DFT results

| compound | symmetry | case | functional | remark | result | experimental value |
|---|---|---|---|---|---|---|
| Ti₄SiCN₂ | Pmm2, No. 25 | - | HSE06 | - | average volume per atom 12.8 Å^3/atom | - |
| SrSn₃Se₄ | Cmmm, No. 65 | on the lattice of CaSn3Se4 | PBEsol | - | calculated band gap 0.00 eV | - |
| K₂RbTlI₄ | P2/m, No. 10 | - | rSCAN | doubtful: it includes the strain energy of another functional's geometry | ΔEf -1.56 eV per atom | - |
| tetragonal KN₃ | I4/mcm, No. 140 | - | LDA | - | calculated band gap 4.10 eV | - |
| SiGe | P3m1, No. 156 | - | HSE06 | - | calculated band gap 1.02 eV | Si0.5Ge0.5 (alloy, amorphous): optical gap = 1.43 eV (film, hydrogenated a-Si,Ge:H, about 50 at.% Ge, magnetron sputtered, Tauc plot) |
| Bi4As2TeSe3 | Cm | - | PBEsol | - | wavenumber of the lowest-lying optical phonon at the Brillouin zone centre (negative if imaginary) 33.08 1/cm | - |
| YIn₂AlN₄ | Pm, No. 6 | - | PBEsol | doubtful | average ε∞ 6.931; mean long-wavelength refractive index 2.633 | - |
| Zr₂RuHg | P4/mmm, No. 123 | - | r2SCAN | - | density of states within about 0.2 eV of the Fermi energy 0.629 states/eV per atom; Fermi velocity averaged over the Fermi surface 3.470 10⁵ m/s | - |
| thortveitite-type Y₂Si₂O₇ | - | - | PBEsol | doubtful: two programs disagree under PBEsol | mean coefficient of linear thermal expansion at room temperature 1.106 ppm/°C | linear thermal expansion coefficient = 4 10⁻⁶/K (powder, 293.15 to 1473.15 K, high-temperature X-ray diffraction) |
| Ga₄NAs₂P | P3m1, No. 156 | - | PET-MAD-S 1.6 (machine-learned potential) | - | wavenumber of the lowest-lying optical phonon at the Brillouin zone centre (negative if imaginary) 56.42 1/cm | - |
| Ba₂ZnO₂ClBr | I4mm, No. 107 | - | r2SCAN | - | directional harmonic mean hole mass ⟨1/mh*⟩⁻¹ 0.764 m₀ | - |
| SnPtS₂Se₂ | C2/m, No. 12 | +0.8% uniaxial strain along [001] | r2SCAN+D3(BJ) | - | calculated min. direct gap 1.183 eV | - |
| alpha-TiPd | - | - | PBEsol | - | average volume per atom 15.1 Å^3/atom | TiPd (Pm-3m): volume = 16.08 Å³/atom (diffraction) |
| BaAuCuGe₂ | I4̄m2, No. 119 | - | BLYP | doubtful: it includes the strain energy of another functional's geometry | ΔEf -0.35 eV per atom | - |
| InAl4PAs4 | Cm | - | HSE06 | - | ΔEf -0.58 eV per atom | - |
| Al₅N₄P | Imm2, No. 44 | - | AM05 | - | calculated band gap 0.00 eV | - |
| SrZrSi2O7 | C2 | +2% biaxial strain in the (001) plane | r2SCAN | - | cell parameter a 7.175 Å; lattice constant b 8.934 Å; lattice constant c 4.594 Å; mass per unit volume 3.982 g/cc; average nearest-neighbor distance 1.743 Å; d_min(Zr–first shell) 2.084 Å | - |
| wurtzite GaP | - | - | HSE06 | - | calculated band gap 2.22 eV | GaP (P63mc): band gap = 2.19 eV (nanostructure, film, 10 K, photoluminescence excitation) |
| CuGeAsTe | R3m, No. 160 | - | LDA | - | ΘD (elastic) 211.4 K | - |
| BaSrCoNiO₆ | F4̄3m, No. 216 | - | HSE06 | - | maximum spin magnetic moment on a single atom 3.222 μ_B | - |
| Cs3Rb2AuSb2 | R-3m | - | r2SCAN | - | ΔEf -0.62 eV per atom | - |
| RuRhZnSn | F-43m | - | HSE06 | - | ΔEf -0.49 eV per atom | - |
| MgAl₂O₄ spinel | - | +2.4% uniaxial strain along [111], other dimensions held | RS-DDH | - | calculated band gap 8.43 eV | - |
| Sr₄Mg₂SbAs₃ | Cm, No. 8 | - | PBEsol | doubtful | electron effective mass 0.31 m₀ | - |